Simulation summary

Li interstitial in a-LaAlO₃, charge +1, Fermi level at mid-gap, mean over cells' lowest sites by r²SCAN (remark: not checked against measurements; a learned potential made the glass) => heat of solution relative to bulk Li -1.80 eV, solution energy with a gas-phase Li atom as reference -3.37 eV
gadolinium and scandium co-doped monoclinic Hf₀.₅Zr₀.₅O₂ (P21/c) on 3.12% and 3.12% of cation sites respectively, with 1.56% of O sites vacant for charge compensation, stress-free, one quasi-random Hf15Zr15GdScO63 cell by HSE06 on r²SCAN+rVV10 geometries (remark: not checked against measurements) => energy relative to the polar orthorhombic Pca2_1 phase -59.7 meV per formula unit
hexagonal close-packed elemental lead, r2SCAN structure by r²SCAN with spin–orbit coupling => ρ₀λ product along a (constant mean free path approximation) 9.32 ×10⁻¹⁶ Ω m², ρ₀λ product along c (constant mean free path approximation) 9.09 ×10⁻¹⁶ Ω m², resistivity-mean free path product ρλ in the constant-λ approximation (from the orientationally averaged conductivity) 9.24 ×10⁻¹⁶ Ω m²
SiO₂ glass, reaction Si-O + HCl → Si-Cl + H-O of one molecule with one Si-O bond, at one 1.63 Å bond picked for a low product, with the attacked Si bonded to 4 O, and the leaving O to 2 Si at an angle of 143° to the bond, at the transition state by r²SCAN+rVV10 (remark: a learned potential made the glass) => wavenumber of the imaginary mode with the remaining glass immobilised 206 cm-1, Si(attacked)–O(leaving) distance 1.82 Å, Si···Cl separation of the attacked centre and the guest molecule's Cl 2.65 Å, distance between the Cl of the molecule and the transferred H 1.64 Å, interatomic distance between the departing O and the migrating H 1.12 Å
H-terminated Si(100)-(2×1) (one H per dimer atom), surface Si atom (bonded to 3 Si, and to Ir of the adsorbate; 0.2 Å above the adsorbate-free surface's top heavy atom) beside the adsorbed product of the step Si-H* + Ir(acac)3 → Si-Ir(acac)2* + Hacac, coverage 0.85 per nm² by r²SCAN+rVV10 (remark: the product may have lower forms) => smallest bonded Si–Si distance 2.40 Å, Si-Si bond length (max) 2.44 Å, surface–adsorbate Si–Ir bond length 2.31 Å
4H-carborundum, Cᵢ, 4H polytype, charge 0, spin 1, about Cs symmetry, nucleus: Si with 4 C at 1.78 to 1.89 Å, 2.64 Å from the atom with the most spin by HSE06 => net unpaired spin inside the atomic Voronoi polyhedron 0.055 electrons, s-orbital spin population in the atom's PAW sphere 0.011 electrons, integrated p spin density inside the atomic PAW sphere 0.020 electrons, atomic d spin population ρ_d (PAW sphere) 0.015 electrons
tantalum(III) nitride (space group P6̄m2), unsupported (0001) film with a thickness of 0.72 nm, made, 5 atomic layers, both faces Ta-terminated, 300 K, current along [11-20], by projection on atomic spheres by r²SCAN (remark: magnetic here, unlike the bulk, perhaps spuriously; functionals differ widely on its moments; another spin state competes) => ballistic conductance projected onto layer 1 from the top (Ta), normalised to the total 45.2 %, ballistic conductance projected onto layer 2 from the top (N), normalised to the total 1.6 %, ballistic conductance projected onto layer 3 from the top (Ta), normalised to the total 6.3 %
cyclo[CCH(O)CH₂CH₂CCHCH₂CH]_ads → cyclo[CCH(O)CH₂CH₂CCHCHCH]_ads + H_ads at the rhodium (111) surface by harmonic transition-state theory on RPBE//rev-vdW-DF2 => log10 of the rate constant of the forward reaction in s⁻¹ at 200 °C 7.7, log10 of the rate constant of the forward reaction in s⁻¹ at 300 °C 8.6, log10 of the rate constant of the forward reaction in s⁻¹ at 400 °C 9.3, 300 °C reverse rate constant per site at unit coverages, log10(k/s⁻¹) 2.6
LuAuIn (space group P6̄2m), r2SCAN structure by LAK + Boltzmann transport with a constant mean free path (remark: the same calculation in r2SCAN missed its lab check; so anisotropic that a polycrystal's value can lie far from the mean) => ordinary Hall coefficient R_0 at 295 K in a weak field parallel to a (negative for electron-like carriers) 2.75 ×10⁻¹⁰ m³/C, ordinary weak-field Hall coefficient at 295 K with the field along the c axis (negative for electron-like carriers) 52.9 ×10⁻¹⁰ m³/C, direction-averaged ordinary low-field Hall coefficient R_H at 295 K (negative for electrons) 19.5 ×10⁻¹⁰ m³/C
acetone adsorbed on bare Ru(0001), coverage 0.99 per nm², intact by r²SCAN+rVV10 => energy cost of deforming the surface to its adsorbed geometry 0.15 eV, deformation energy of the adsorbate 1.70 eV, interaction energy of the deformed adsorbate and surface -3.14 eV, adsorption energy contribution from nonlocal vdW correlation -0.48 eV
(1̄11) facet of monoclinic HfO₂ hydroxylated to 2.3 terminal and 2.3 bridging OH sites per nm², band of the O-H stretch of hydrogen-bonded OH bonded to two Hf (one mode per cell) at the reacting site after the step O-H* + HfCl4 → O-HfCl3* + HCl, 1.3 nm² cell by GGA-PBEsol (remark: not checked against measurements; the product may have lower forms; rough, from few k-points) => in-plane infrared intensity I_x + I_y per cell 2700 km/mol
CrB-type scandium monosilicide, (111) top surface, current along [1-10], single crystal with fully diffuse surfaces by r²SCAN + a Boltzmann size-effect model (remark: not checked against measurements; its bulk resistivity comes from a calculation that missed its lab check) => 295 K resistivity of a square nanowire, 5 nm × 5 nm cross-section 119 micro-ohm cm, 295 K resistivity of a square nanowire, 10 nm × 10 nm cross-section 74.1 micro-ohm cm, 295 K resistivity of a square nanowire, 20 nm × 20 nm cross-section 52.0 micro-ohm cm
5-atom titanium nucleus on the clean TaC(100) surface, unreacted with the surface by RPBE (remark: the same calculation in r2SCAN+rVV10 missed its lab check) => energy of the heaped or upright form less the flat-lying form 0.13 eV
atomic boron adsorbed on molybdenum (110) with chlorine preadsorbed at 8.9 atoms/nm², 1.12 nm² cell by optB88-vdW//rev-vdW-DF2 (remark: the same calculation in rev-vdW-DF2 missed its lab check on clean surfaces; the surface itself rearranges; the layer rearranges into a higher form than its reference, and a lower one may exist; an adsorbed atom has sunk below the surface) => formation energy ΔE_f with respect to gaseous BH₃ and H₂ -0.41 eV, E_ads − E_ads(clean surface), positive if weaker 0.43 eV
alpha-aluminum(III) oxide, P_Al, charge -2, P relaxed off the site, no free-carrier scattering, averaged over directions by r²SCAN + T-matrix and Boltzmann transport (remark: this method missed its lab check on dopants that give free carriers; the defect's scattering is probably a little low) => κ_ph (T = 300 K, n_def = 1 × 10¹⁷ cm⁻³) 39.5 W m-1 K-1, phonon thermal conductivity at 300 K and a defect density of 1 × 10¹⁸ cm⁻³ 39.3 W m-1 K-1, lattice thermal conductivity κ_l (300 K, 1e19 defects/cm³) 37.2 W m-1 K-1, phonon thermal conductivity at 300 K and a defect density of 1 × 10²⁰ cm⁻³ 26.9 W m-1 K-1, lattice thermal conductivity (LTC) with 1 × 10^21 defects/cm^3 at T = 300 K 12.5 W m-1 K-1
Mg adatom on a free-standing GaSe monolayer containing a single top-layer Se vacancy, where it lands from above by r²SCAN+rVV10 (remark: this method missed its lab check) => height relative to the layer mid-plane (negative below) 2.98 Å
bare Cu(111), reaction MeSH → CH3S* + H* (by C-H scission; MeSH = methanethiol), 0.88 nm² cell by rev-vdW-DF2//r²SCAN+rVV10 (remark: r2SCAN+rVV10 missed its lab check on barriers) => activation barrier from the adsorbed state 1.49 eV, apparent activation energy relative to the separated reactants 0.81 eV
SiO2 on the polar faces of 4H-SiC (model 4), added N atom (bonded to 3 C at 1.52 Å; 1.1 Å into the 4H-SiC from the interface at the Si face (0001) of 4H-SiC) at a C dangling bond (backed by three C, a C on a Si site of the top layer) with N in place of the C (charge +1; spin moment 1 μB; 1.1 Å into the 4H-SiC from the interface at the Si face (0001) of 4H-SiC) in a stack by HSE06 (remark: one small model of the interface) => ground-state intrinsic atomic orbital charge q_IAO of N 0.04 e
low-density amorphous InGaZnO₄ (5.24 g/cm³), Zn atom (bonded to 4 O; 3.89 Å from the defect) at interstitial H (charge -1; as a hydroxyl; nearest metals Ga at 2.4 Å, Zn at 2.5 Å, Zn at 2.5 Å, In at 2.6 Å and In at 3.1 Å) by r²SCAN (remark: not checked against measurements; a learned potential made the glass; metals trap two of the electrons, and in HSE06 such forms are almost never as stable as charge +1; includes a lasting rearrangement of the glass; without the cell's charged background, about 0.2 eV higher per unit of positive charge; with the core hole its sign may differ) => ΔE_B(Zn 1s, initial state) with respect to the pristine-film Zn average -0.13 eV, initial-state ΔBE(Zn 1s) vs. the same atom without the defect 0.02 eV
gaseous AlH2(NCO), name: dihydrido(isocyanato)aluminium by ωB97M-V//ωB97X-D3(BJ) (remark: not checked against measurements) => IP_vert 10.75 eV, adiabatic IP 10.53 eV, E(neutral) − E(anion) with both at the neutral equilibrium geometry 0.14 eV, electron affinity E(optimized neutral) − E(optimized anion) 0.57 eV, negative-ion vertical detachment energy 1.44 eV
the gas-phase dissociative ionization e⁻ + TiCl3(OSiMe3) → TiCl2(OSiMe3) + Cl⁺ + 2 e⁻ by PBE0-D3(BJ)//ωB97X-D3(BJ) (remark: not checked against measurements) => thermodynamic threshold (T = 0 K) 16.94 eV
a-Si₃N₄ surface bearing 4.3 NH₂ groups and 4.3 NH groups per nm², reaction WF6 → WF5* + F* at a full inhibitor layer of acetic acid (bound by AcOH + NH2* → C2H3O2* + NH3; 4.3 per nm²), 1.16 nm² cell, gas at 10 Pa by transition-state theory on optB88-vdW//r²SCAN+rVV10 (remark: not checked against measurements; its edge-sharing tetrahedra may be unusually reactive; one patch of a glass that a learned potential made; the product can fall back, so it assumes a further step that takes 1 s; the slab has a lower form; with estimated vibrations) => log10 of the net rate per site in s⁻¹ at 250 °C, for this reaction in the absence of competing ones -4.6, log10 of the net rate per site in s⁻¹ at 400 °C, for this reaction in the absence of competing ones -6.3, log10 of the net rate per site in s⁻¹ at 550 °C, for this reaction in the absence of competing ones -7.4
clean GaN(0001)-(2×2) with Ga adatoms, neutral Be atom on Ga's site, 1.05 nm² cell by r²SCAN+rVV10 (remark: this method missed its lab check; the polar slab has an unscreened field) => segregation energy from the fifth atomic layer to an adatom's place (negative if favourable) 1.68 eV, segregation energy from the fifth atomic layer to the top atomic layer (a threefold site) (negative if favourable) -0.74 eV, ΔE_seg from the 5th to the 3rd atomic layer (negative favours segregation) -0.17 eV
amorphous GaZnO_x (Ga/Zn = 1/1), Zn atom (bonded to 4 O; 2.62 Å from the defect) at interstitial H (charge -1; as H on metal; nearest metals Zn at 1.6 Å, Ga at 2.6 Å, Zn at 2.6 Å, Zn at 3.0 Å and Ga at 3.1 Å) by LAK on r²SCAN geometries (remark: such values missed their lab check; a learned potential made the glass; usually not the lowest form at this charge) => nuclear quadrupole coupling constant C_Q of ⁶⁷Zn 14.8 MHz
HCN* → CH* + N* on the Si-terminated C54-TiSi₂(111) surface by optB88-vdW//rev-vdW-DF2 (remark: not checked against measurements) => reaction energy for separately adsorbed reactants and products -0.78 eV
polar orthorhombic HfO₂ (space group 29) with cation-site Mg at 3.12% and compensating O vacancies on 1.56% of the O sublattice, clamped to the polar phase's (001) plane at 0% biaxial strain, in its own lowest orientation, one quasi-random Hf31MgO63 cell by HSE06 on r²SCAN+rVV10 geometries (remark: not checked against measurements) => energy relative to the polar orthorhombic Pca2_1 film 0.0 meV per formula unit
a free-standing (-111) film of 5 cation layers cut from monoclinic (P21/c) ZrO2, 1×2 cell, bare by r²SCAN+rVV10 (remark: the same calculation in HSE06 missed its lab check; the k-mesh can miss a band edge) => IE from the bulk valence band edge (two-face mean) 7.16 eV
TiF2 (space group Fm-3m) by rev-vdW-DF2 (remark: open d shells are described poorly without a U) => volume 11.4 Å³ per atom [measured: volume = 11.42 Å³/atom (diffraction)]
dissociative electron attachment to gas-phase GeCl₃(OAc) yielding Cl⁻ and GeCl₂(OAc) by ωB97M-V//ωB97X-D3(BJ) (remark: not checked against measurements) => thermodynamic threshold (T = 0 K) 0.18 eV
moly disilicide (space group I4/mmm), diffusion of interstitial Pt by RPBE on r²SCAN geometries (remark: not checked against measurements; may not be converged with the cell's size) => solution energy at the highest saddle point, relative to bulk Pt 6.75 eV
2H-moly disulfide (space group P6₃/mmc), Nb_Mo-Hᵢ pair, 2H polytype, at the measured lattice, charge 0, Cs symmetry by GGA-PBEsol (remark: the structure may be metastable in r2SCAN) => length of the defect's H-S bond 1.384 Å
gaseous Ir(thd)(C2H4)2, thd: 2,2,6,6-tetramethyl-3,5-heptanedionato by ωB97M-V//PBE0-D3(BJ) => electronic ground-state spin multiplicity 1